Simulation summary

Calculations on Zn2Sn2P3Sb in C2, No. 5 with DFT-PBEsol yield a volume per atom of 24.2 Å³ per atom. With DFT (r2SCAN), we obtain for LaYAgAl in P4mm (on the lattice of LaYAgZn) a product of resistivity and electron mean free path in the ab plane of 15.52 10⁻¹⁶ Ω m² and a ρλ along the c-axis of 23.88 10⁻¹⁶ Ω m². With DFT (LDA), we obtain for Mg3PBr3 in Pm-3m, No. 221 an elastic tensor component C44 of 29.71 GPa, a polycrystalline Poisson's ratio ν (Hill average) of 0.231, a polycrystalline longitudinal sound velocity of 5.185 km s⁻¹, a transverse acoustic velocity v_T in polycrystalline form of 3.066 km s⁻¹ and a θ_D from elastic constants of 360.9 K. Calculations on HgZn2CdTe4 in Pm with revPBE0 yield a theoretical energy gap of 1.89 eV. Calculations on Li2TaBiO6 in R3, No. 146 ((0001)-plane biaxial strain: +1.5%, cell clamped out of plane) with DFT (r2SCAN) yield an ε_s of 32.7. Calculations on NaLi2AcP2 in P-3m1 (-3% biaxial strain in the (0001) plane) with HISS+SOC yield a theoretical smallest direct gap of 1.873 eV. With SevenNet-l3i5 (machine-learned potential), we obtain for La2PTe in R-3m, No. 166 (lattice parameters set to La2AsTe values) (remark: without LO-TO splitting) a highest-frequency Γ mode without LO–TO splitting of 224 cm^-1. Calculations on Cr3Si-type Ti3Hg with DFT (LDA) (remark: doubtful: it includes the strain energy of another functional's geometry) yield a formation energy per atom of -0.24 eV atom⁻¹. With r2SCAN+D4, we obtain for Ca2Al2Se5 in Ima2, No. 46 (remark: doubtful) an orientationally averaged effective hole mass (harmonic average) of 0.548 m0. With DFT (r2SCAN), we obtain for LaNiCuSi in P-6m2, No. 187 (lattice parameters set to SrNiCuSi values) a ρ_ph(300 K) in the ab plane of 41.65 micro-ohm cm, a phonon-limited electrical resistivity ρ_c at 300 K of 183.3 micro-ohm cm, a λ_ep of 0.925 and an electron mean free path (EMFP) at 300 K of 3.033 nm. With DFT (LDA), we obtain for Bi2Br4ICl in Cm, No. 8 a Voigt–Reuss–Hill shear modulus of 6.08 GPa, an E_VRH of 15.87 GPa and a polycrystalline Poisson's ratio ν (Hill average) of 0.305. Calculations on Ba2HgO3 in R-3m, No. 166 with PET-OMat-S+D3(BJ) (machine-learned potential) yield a volume per atom of 23.1 Å³ per atom. With rVV10, we obtain for BaPbI in R-3m, No. 166 (remark: without LO-TO splitting) a highest-frequency Γ mode without LO–TO splitting of 114 cm^-1. Calculations on SrMoO4 in R-3m with DFT (r2SCAN) yield a lowest zone-center optical phonon frequency (negative if imaginary) of -314.8 cm^-1, a mean high-frequency relative permittivity of 9.495 and a static refractive index n(0) averaged over directions of 3.081. When SrMoO4 (scheelite, I41/a) is measured, the refractive index is 1.94 (single crystal). Calculations on Zr4CN2 in I-4m2 with hybrid DFT (HSE06) yield a volume per atom of 14.0 Å³ per atom. Calculations on CuCrSe2 in R3m with DFT (r2SCAN) yield a maximum spin magnetic moment on a single atom of 3.075 Bohr magnetons. With hybrid DFT (HSE06), we obtain for ZnGa2GeN4 in I-42m (+4.5% biaxial strain in the (001) plane) a theoretical energy gap of 2.55 eV. When unstrained ZnGa2GeN4 (alloy, P63mc) is measured, the band gap is 3.02 eV. With DFT (r2SCAN), we obtain for Nb3Ru in Fm-3m, No. 225 a lowest zone-center optical phonon frequency (negative if imaginary) of 193.9 cm^-1. With DFT-PBEsol, we obtain for paramontroseite VO2 ((010) plane strained biaxially by -1.2%) (remark: without LO-TO splitting) a highest-frequency Γ mode without LO–TO splitting of 658 cm^-1. In the lab, unstrained VO2 (low-temperature phase, P21/c) shows a highest zone-centre phonon of 710 cm⁻¹ (infrared-active, E perpendicular to a_m, infrared spectroscopy). Calculations on InSbTe3 in P2_1/m, No. 11 with MACE-MPA-0 (machine-learned potential) yield a volume per atom of 35.8 Å³ per atom. Calculations on CaB2HfO6 in R-3c, No. 167 with hybrid DFT (HSE06) yield a theoretical energy gap of 6.96 eV. Calculations on AsSeBr in P3m1 with rev-vdW-DF2 yield a lowest zone-center optical phonon frequency (negative if imaginary) of 86.75 cm^-1, a mean phonon thermal conductivity κ_ph at a temperature of 300 K of 3.612 W/m-K, a 300 K lattice thermal conductivity (LTC) transverse to the c axis of 4.878 W/m-K and a lattice thermal conductivity (κ_xx + κ_yy + κ_zz)/3 at 300 K with one isotope per element of 3.638 W/m-K. Calculations on PtPbSeTe in Pmn2_1, No. 31 with r2SCAN+rVV10 yield a formation energy per atom of -0.31 eV atom⁻¹. Calculations on ScHfS in P4/nmm, No. 129 with HISS yield a theoretical energy gap of 0.00 eV. With hybrid DFT (HSE06), we obtain for LiScAgAl in F-43m a Voigt–Reuss–Hill shear modulus of 54.07 GPa, an E_VRH of 131.9 GPa, an elastic tensor component C11 of 117.8 GPa, an elastic tensor component C12 of 59.00 GPa, an elastic tensor component C44 of 81.26 GPa and a polycrystalline Poisson's ratio ν (Hill average) of 0.220. With r2SCAN+D3(BJ), we obtain for Se5S3 in P1 (at 8 GPa) a lowest zone-center optical phonon frequency (negative if imaginary) of 44.59 cm^-1. Calculations on MnTaGaC in P-3m1, No. 164 with rev-vdW-DF2 yield a net magnetization of 0.55 μB per atom. With DFT-PBEsol, we obtain for TiCu5Sb in P4/mmm, No. 123 (remark: without LO-TO splitting) a highest-frequency Γ mode without LO–TO splitting of 270 cm^-1. Calculations on Ba2AuSb in R-3m with PET-MAD-S 1.6+D3(BJ) (machine-learned potential) yield a formation energy per atom of -1.13 eV atom⁻¹. With optB88-vdW, we obtain for Li2TlGaS4 in I-4, No. 82 a theoretical smallest direct gap of 1.779 eV. With PET-MAD-S 1.6 (machine-learned potential), we obtain for Sr2GaGe in Amm2, No. 38 a lowest zone-center optical phonon frequency (negative if imaginary) of 98.92 cm^-1. With PET-OMAD-S (machine-learned potential), we obtain for Mg4Cd3O7 in I4/mmm, No. 139 an elastic tensor component C44 of 64.76 GPa, a polycrystalline Poisson's ratio ν (Hill average) of 0.288, a polycrystalline longitudinal sound velocity of 6.344 km s⁻¹, a transverse acoustic velocity v_T in polycrystalline form of 3.462 km s⁻¹ and a θ_D from elastic constants of 514.2 K.